First-principles data

| compound | space group | case | functional | V/N [Å^3/atom] | expt. |
|---|---|---|---|---|---|
| ordered CdS0.125Se0.125Te0.75 | #25 | biaxial ε∥ = -0.5%, (100) plane | Stillinger-Weber (force field) | 31.7 | - |
| willemite-II N4Si3 | #220 | pressurized to 8 GPa | SevenNet-l3i5 (machine-learned potential) | 9.5 | N4Si3 (P63/m) at ambient pressure: volume 10.42 Å³/atom (diffraction) |
| rock-salt SrO | Fm-3m | at 4 GPa | PET-MAD-S 1.6 (machine-learned potential) | 16.5 | SrO (Fm-3m) at ambient pressure: volume 17.01 Å³/atom (diffraction) |
| Al6Cu6Eu | #12 | - | PBE+U | 15.1 | - |
| GeMgO6Zn3 | #160 | - | PBE | 11.6 | - |
| CoGePd3Si3 | #6 | - | PBEsol | 14.0 | - |
| Ge | - | - | LDA | 22.9 | volume 22.63 Å³/atom (298 K, diffraction) |
| AgLa3 | #194 | pressurized to 1 GPa | PBEsol | 28.2 | - |
| HfN2Nb | #187 | biaxial ε∥ = +0.5%, (0001) plane | PET-OMat-S (machine-learned potential) | 11.3 | - |
| AgFOSr | #129 | pressurized to 8 GPa | PET-OMat-S (machine-learned potential) | 14.6 | - |
| CsInPd | #216 | pressurized to 1.5 GPa | PBE | 32.9 | - |
| BiLi6P | #187 | biaxial ε∥ = -0.75%, (0001) plane | PBEsol | 17.5 | - |